Calculated properties

Q: What does PBEsol give for tantala (space group No. 59) (-2.4% biaxial strain in the (001) plane)?
A: The lattice constant a is 3.753 Å, the lattice constant b is 12.70 Å, the lattice constant c is 3.930 Å, the density is 7.833 g/cm³, the mean distance to the nearest neighbour is 1.871 Å and the shortest distance from Ta to its first shell of neighbours is 1.831 Å.
In experiments on unstrained Ta2O5 (rhombic), the density is 8.2 g/cm³.

Task: estimate the PBEsol result for C54 TiSi2 (space group Fddd) (+0.75% uniaxial strain along [010]).
Answer: lattice constant a 4.759 Å, lattice constant b 8.245 Å, lattice constant c 8.496 Å, density 4.146 g/cm³, mean distance to the nearest neighbour 2.523 Å and shortest distance from Si to its first shell of neighbours 2.517 Å
When TiSi2 (Fddd) is measured, a = 4.8, b = 8.268, c = 8.552 Å (diffraction, on the paper's own axes). When unstrained TiSi2 (orthorhombic, Fddd) is measured, the density is 4.13 g/cm³ (X-ray density).

Q: What does PBE give for In5GaN6 (space group No. 156) (+1% uniaxial strain along [0001])?
A: The lattice constant a is 3.515 Å, the lattice constant c is 17.34 Å, the density is 6.516 g/cm³, the mean distance to the nearest neighbour is 2.129 Å, the shortest distance from In to its first shell of neighbours is 2.163 Å and the longest distance from In to its first shell of neighbours is 2.215 Å.

Q: What does PBEsol give for ordered Mg0.5Zn0.5O (space group No. 156) (-0.75% uniaxial strain along [0001])?
A: The lattice constant a is 3.273 Å, the lattice constant c is 20.39 Å, the density is 4.271 g/cm³, the mean distance to the nearest neighbour is 1.972 Å, the shortest distance from Mg to its first shell of neighbours is 1.962 Å and the longest distance from Mg to its first shell of neighbours is 1.988 Å.

Q: What does r²SCAN give for B20 RuGe (at 4 GPa)?
A: The lattice constant a is 4.824 Å, the density is 10.28 g/cm³, the mean distance to the nearest neighbour is 2.443 Å, the shortest distance from Ru to its first shell of neighbours is 2.443 Å, the longest distance from Ru to its first shell of neighbours is 2.468 Å and the change in volume is -2.007 %.
In experiments on RuGe (FeSi type, P213) at ambient pressure, a = 4.846 Å (x-ray diffraction).

Task: estimate the LDA result for Ta2NbN3 (space group P-6).
Answer: lattice constant a 5.156 Å, lattice constant c 2.876 Å, density 12.46 g/cm³ and mean distance to the nearest neighbour 2.062 Å

Q: What does PBEsol give for YScAl2O6 (space group No. 146)?
A: The lattice constant a is 5.191 Å, the lattice constant c is 13.57 Å, the density is 4.466 g/cm³ and the mean distance to the nearest neighbour is 1.971 Å.

Q: What does PBE give for cubic perovskite lead metastannate?
A: The lattice constant a is 4.115 Å, the density is 8.912 g/cm³ and the mean distance to the nearest neighbour is 2.228 Å.
When PbSnO3 (phase not stated) is measured, the density is 8.1 g/cm³.

Task: estimate the rev-vdW-DF2 result for ordered GeS0.25Se0.5Te0.25 (space group No. 6).
Answer: lattice constant a 4.460 Å, lattice constant b 3.916 Å, lattice constant c 11.05 Å, density 5.234 g/cm³, mean distance to the nearest neighbour 2.560 Å and β of the conventional cell 90.67 °

Task: estimate the r²SCAN result for ZrSiC2 (space group P3m1).
Answer: lattice constant a 3.316 Å, lattice constant c 16.80 Å, density 4.462 g/cm³ and mean distance to the nearest neighbour 1.995 Å

Q: What does PBE give for auric oxide (space group No. 43) (remark: doubtful)?
A: The lattice constant a is 10.59 Å, the lattice constant b is 12.97 Å and the mean distance to the nearest neighbour is 1.997 Å.
When it is measured, a = 10.52, b = 12.827, c = 3.838 Å (diffraction, on the paper's own axes).

Task: estimate the PBEsol result for ordered PbS0.75Se0.25 (space group No. 166).
Answer: lattice constant a 4.205 Å, lattice constant c 41.19 Å, density 7.929 g/cm³, mean distance to the nearest neighbour 2.963 Å, shortest distance from Se to its first shell of neighbours 3.031 Å and longest distance from Se to its first shell of neighbours 3.031 Å

Task: estimate the PBEsol result for TlAsGe2N4 (space group No. 82) (at 2 GPa).
Answer: lattice constant a 5.172 Å, lattice constant c 8.129 Å, density 7.339 g/cm³, mean distance to the nearest neighbour 1.997 Å, shortest distance from N to its first shell of neighbours 1.877 Å and longest distance from N to its first shell of neighbours 1.885 Å

Q: What does PBE give for Cu3TeS3Cl (space group No. 160) (+1.6% biaxial strain in the (0001) plane)?
A: The lattice constant a is 7.557 Å, the lattice constant c is 10.22 Å, the density is 4.434 g/cm³, the mean distance to the nearest neighbour is 2.343 Å, the shortest distance from S to its first shell of neighbours is 2.298 Å and the longest distance from S to its first shell of neighbours is 2.466 Å.
Measurements on unstrained Cu3TeS3Cl (R3m) find a = 7.361, c = 10.401 Å (293 K, diffraction).

Q: What does PBEsol give for Pb3SiGe4 (space group No. 156)?
A: The lattice constant a is 4.317 Å, the lattice constant c is 14.22 Å, the density is 6.803 g/cm³, the mean distance to the nearest neighbour is 2.569 Å, the shortest distance from Ge to its first shell of neighbours is 2.444 Å and the longest distance from Ge to its first shell of neighbours is 2.689 Å.

Q: What does PBE give for AgCrTe2 (space group No. 160)?
A: The lattice constant a is 4.110 Å, the lattice constant c is 21.73 Å, the density is 6.503 g/cm³ and the mean distance to the nearest neighbour is 2.744 Å.

Task: estimate the PBE result for Lu2Cr4Si3P2 (space group No. 72).
Answer: lattice constant a 7.579 Å, lattice constant b 16.16 Å and lattice constant c 5.062 Å

Task: estimate the PBEsol result for hafnium orthosilicate (space group No. 65) (remark: doubtful).
Answer: lattice constant a 6.364 Å and mean distance from the Hf site to its 6 nearest neighbours 2.060 Å

Task: estimate the PBEsol result for layered perovskite Sr2MoO4.
Answer: lattice constant a 3.876 Å, lattice constant c 12.81 Å, density 5.785 g/cm³, mean distance to the nearest neighbour 2.115 Å, shortest distance from O to its first shell of neighbours 1.938 Å and longest distance from O to its first shell of neighbours 2.097 Å
Experiment gives it a = 3.92, c = 12.84 Å (K2MgF4 type).

Task: estimate the PBEsol result for NaGaSe2 (space group No. 122).
Answer: lattice constant a 6.660 Å, lattice constant c 9.421 Å, density 3.984 g/cm³ and mean distance to the nearest neighbour 2.528 Å

Q: What does PBE give for Ba2ZnBi2 (space group No. 72)?
A: The lattice constant a is 7.388 Å, the lattice constant b is 14.53 Å, the lattice constant c is 7.196 Å, the density is 6.517 g/cm³ and the mean distance to the nearest neighbour is 3.103 Å.
When Ba2ZnBi2 (Ibam) is measured, a = 7.28, b = 14.325, c = 7.089 Å (200 K, diffraction, on the paper's own axes).

Task: estimate the PBEsol result for HfVRe (space group No. 74).
Answer: lattice constant a 5.152 Å, lattice constant b 5.183 Å, lattice constant c 7.284 Å, density 14.20 g/cm³ and mean distance to the nearest neighbour 2.725 Å

Task: estimate the PBEsol result for Pb3SnTi2O9 (space group No. 99).
Answer: lattice constant a 3.943 Å, lattice constant c 12.43 Å, density 8.421 g/cm³, mean distance to the nearest neighbour 2.049 Å, shortest distance from O to its first shell of neighbours 1.791 Å and longest distance from O to its first shell of neighbours 2.219 Å

Task: estimate the PBEsol result for WMoAl10 (space group P312).
Answer: lattice constant a 4.882 Å, lattice constant c 8.837 Å, density 5.003 g/cm³, mean distance to the nearest neighbour 2.739 Å, shortest distance from W to its first shell of neighbours 2.739 Å and longest distance from W to its first shell of neighbours 2.819 Å

Task: estimate the PBE result for ordered Hf0.25Zr0.75O2 (space group No. 1) (-3% uniaxial strain along [001]).
Answer: lattice constant a 5.179 Å, lattice constant b 5.286 Å, lattice constant c 5.204 Å, density 6.848 g/cm³, mean distance to the nearest neighbour 2.097 Å and shortest distance from Hf to its first shell of neighbours 2.059 Å

Q: What does PBE give for tetragonal BaNi2As2 (at 1.5 GPa)?
A: The lattice constant a is 4.131 Å, the lattice constant c is 11.75 Å, the density is 6.702 g/cm³, the mean distance to the nearest neighbour is 2.573 Å, the shortest distance from As to its first shell of neighbours is 2.359 Å and the longest distance from As to its first shell of neighbours is 2.359 Å.
As measured, BaNi2As2 (I4/mmm) at ambient pressure has a = 4.112, c = 11.54 Å.

Task: estimate the PBE result for HfMn6Sn6 (space group No. 191) (-0.75% biaxial strain in the (0001) plane).
Answer: lattice constant a 5.353 Å, lattice constant c 8.989 Å, density 9.084 g/cm³, mean distance to the nearest neighbour 2.727 Å, shortest distance from Mn to its first shell of neighbours 2.677 Å and longest distance from Mn to its first shell of neighbours 2.773 Å
Measurements on unstrained HfMn6Sn6 (P6/mmm) find a = 5.449, c = 8.977 Å (300 K, neutron powder diffraction).

Task: estimate the PBEsol result for GaAlO3 (space group No. 160) (-0.8% biaxial strain in the (11-20) plane).
Answer: lattice constant a 3.064 Å, lattice constant c 17.40 Å, density 5.058 g/cm³, mean distance to the nearest neighbour 1.878 Å, shortest distance from O to its first shell of neighbours 1.774 Å and longest distance from O to its first shell of neighbours 2.044 Å

Q: What does PBEsol give for KBaZrNbO6 (space group F-43m)?
A: The lattice constant a is 8.182 Å, the density is 5.537 g/cm³ and the mean distance to the nearest neighbour is 2.184 Å.

Task: estimate the PBEsol result for trechmannite (AgAsS2).
Answer: lattice constant a 13.74 Å, lattice constant c 9.018 Å, density 5.004 g/cm³, mean distance to the nearest neighbour 2.339 Å, shortest distance from Ag to its first shell of neighbours 2.546 Å and longest distance from Ag to its first shell of neighbours 2.690 Å
As measured, AgAsS2 (R-3) has a = 13.967, c = 9.135 Å (trechmannite, synthetic, hexagonal axes) and a density of 4.7 g/cm³ (trechmannite).

Q: What does PBE give for ordered Al0.75Ga0.25N (space group No. 156) (at 1.5 GPa)?
A: The lattice constant a is 3.142 Å, the lattice constant c is 20.26 Å, the density is 3.962 g/cm³, the mean distance to the nearest neighbour is 1.909 Å, the shortest distance from Al to its first shell of neighbours is 1.904 Å and the longest distance from Al to its first shell of neighbours is 1.908 Å.

Task: estimate the PBE result for MnFePt3Ni3 (space group P-4m2) (-1.5% biaxial strain in the (001) plane).
Answer: lattice constant a 3.692 Å, lattice constant c 7.680 Å, density 13.83 g/cm³, mean distance to the nearest neighbour 2.594 Å, shortest distance from Mn to its first shell of neighbours 2.611 Å and longest distance from Mn to its first shell of neighbours 2.744 Å